Simulation summary

| compound | space group | system | method | remark | result | experimental value |
|---|---|---|---|---|---|---|
| YAuGe | P-6m2 | - | BEEF-vdW | - | E_f -0.76 eV atom⁻¹ | - |
| NaBaBN2 | Aem2 | - | DFT (r2SCAN) | - | E_f -1.02 eV atom⁻¹ | - |
| NbOCl3·H2O | P2_1/m | - | DFT (r2SCAN) | - | formation energy ΔEcp relative to the most competing phases -14 meV atom⁻¹ | - |
| BaHfV2O8 | P-3m1 | - | DFT (r2SCAN) | - | E_f -3.10 eV atom⁻¹ | - |
| As2CdKLa | Cmc2_1 | - | r2SCAN, of the electrons alone, at long wavelengths | - | optical birefringence 0.376; refractive index (RI) 3.140 | - |
| glaserite-type LuO8P2Rb3 | - | - | DFT (r2SCAN) | - | static dielectric constant 10.6 | - |
| B4Hf3Sn2Ta | P3m1 | - | DFT-PBEsol | - | E_f -0.75 eV atom⁻¹ | - |
| B4V3 | P-4m2 | - | DFT (r2SCAN) | - | mass density 5.52 g/cm^3; cohesive energy Ec 6.42 eV atom⁻¹; density of states at the Fermi energy 0.301 per eV per atom | B4V3 (orthorhombic, Immm): density 5.43 g/cm³ (theoretical density) |
| GeN2Zn | Pna2_1 | temperature: 300 | PET-MAD, anharmonic (SCPH), static frequency at 300 K, on a structure that the potential relaxed and DFT didn't | - | static-limit frequency of the softest q = 0 optical phonon at 300 K from SCPH with a machine-learned force field 132 cm-1 | - |
| ThBN | Cmcm | - | linear response in PBEsol | - | electron-phonon coupling constant λ 0.31 | - |
| LiNaTe | P6_3mc | - | DFT (r2SCAN) | - | mass density 3.61 g/cm^3; formation energy ΔEcp relative to the most competing phases 38 meV atom⁻¹; cohesive energy Ec 2.78 eV atom⁻¹ | - |
| CuHg3I3Te2 | P1 | - | hybrid DFT (HSE06) | - | calculated band-gap energy 1.59 eV | - |
| ThOCl | P4/nmm | - | DFT (r2SCAN) | - | bandwidth of hyperbolic dispersion 0.49 eV; metric chroma (C*) 17; lightness in CIE L*a*b* colour space 52; color coordinate a* 0.00; CIELAB b* 17; smallest principal value of ħω_p 0.72 eV | - |
| LiCo2FeO4 | I-42m | - | DFT (r2SCAN) | - | zone-center phonon frequency shift due to spin-phonon coupling 16 cm-1; minimum zone-centre optical phonon frequency over the two magnetic orderings 149 cm-1 | - |
| Br2CsCu | I-4m2 | temperature: 300 | PET-OMAD, anharmonic (SCPH), static frequency at 300 K (on a structure that the potential relaxed and DFT didn't) | - | static-limit frequency of the softest q = 0 optical phonon at 300 K from SCPH with a machine-learned force field 56 cm-1 | - |
| Li7BaZn | Pmm2 | - | DFT-PBEsol | - | net magnetization 0.00 μ_B/atom | - |
| double perovskite Ba2LuNbO6 | - | - | the Bethe-Salpeter equation (on r2SCAN's bands) | - | total oscillator strength f_tot of the first bright exciton 2.85 per nm³; ΔEST 163.9 meV; lowest singlet exciton binding energy from the Bethe–Salpeter equation 0.738 eV; energy of the first bright exciton relative to the lowest singlet exciton 218 meV | - |
| HgPbPd | F-43m | - | r2SCAN, for the best-conducting or the mean polarisation | - | lowest plasmon excitation energy (polarization-averaged or polarized along the best-conducting direction) 9.16 eV | - |
| F6NaRb2Sb | Fm-3m | - | DFT (r2SCAN) | - | cell volume per atom 17.5 A^3/atom | - |
| NbTeI | R3m | - | r2SCAN+rVV10 | - | mass density 6.91 g/cm^3; formation energy ΔEcp relative to the most competing phases 53 meV atom⁻¹; cohesive energy Ec 4.14 eV atom⁻¹ | - |
| Au4Ga3InNa | C2 | - | DFT (r2SCAN) | - | cell volume per atom 22.0 A^3/atom | - |
| CsHgSb | P213 | - | DFT-PBEsol | - | net magnetization 0.00 μ_B/atom | - |
| IrPY | P6_3/mmc | - | DFT (r2SCAN) | - | cell volume per atom 18.9 A^3/atom | - |
| Ce2RuCN2 | Immm | - | DFT (r2SCAN) | - | net magnetization 0.00 μ_B/atom | - |
| hawleyite (CdS) | - | - | HSE06+D3 | - | E_f -0.74 eV atom⁻¹ | formation enthalpy -148 kJ/mol (give or take 0.022, at 298 K, by oxide melt solution calorimetry) |
| KPb2Te4Tl | I-42m | - | DFT (r2SCAN) | - | mass density 7.08 g/cm^3; formation energy ΔEcp relative to the most competing phases 101 meV atom⁻¹; cohesive energy Ec 2.70 eV atom⁻¹ | - |
| rock-salt SbSn | Fm-3m | - | r2SCAN, for the best-conducting or the mean polarisation | above a zero of ε1 at 0.93 eV that is too damped to count | lowest plasmon excitation energy (polarization-averaged or polarized along the best-conducting direction) 4.99 eV | - |
| CdP2Sn | Pna2_1 | - | DFT (r2SCAN) | - | E_f -0.17 eV atom⁻¹ | CdP2Sn (I-42d): formation enthalpy -89.8 kJ/mol, or -0.233 eV/atom |
| Cs2NaS | P4/nmm | - | DFT (r2SCAN) | - | E_f -0.90 eV atom⁻¹ | - |
| La4AsO4I | P4/mmm | temperature: 300 | Boltzmann equation in PET-MAD, on a structure that the potential relaxed and DFT didn't | - | average κL at 300 K (MLIP, BTE) 7.18 W/m·K; lattice thermal conductivity along the most conductive direction at 300 K from the Boltzmann transport equation with a machine-learned potential 9.64 W/m·K; Boltzmann-transport lattice thermal conductivity κl along the poorest-conducting direction at 300 K from a machine-learned force field 2.25 W/m·K; lattice thermal conductivity anisotropy ratio κ_max/κ_min at 300 K (BTE, machine-learned potential) 4.29; mean phonon thermal conductivity κph at 300 K for isotopically pure material (Boltzmann transport, machine-learned force field) 7.18 W/m·K; average phonon linewidth-to-frequency ratio at 300 K from the Boltzmann transport equation with a machine-learned interatomic potential 1.3 % | - |
| YCo2B2 | I4/mmm | - | phonons alone in r2SCAN, at 300 K | - | electron mean free path λ at 300 K (r2SCAN) 12.3 nm | - |
| LiNbO4Zn | P4_122 | - | hybrid DFT (HSE06) | - | calculated Eg (direct) 4.73 eV | - |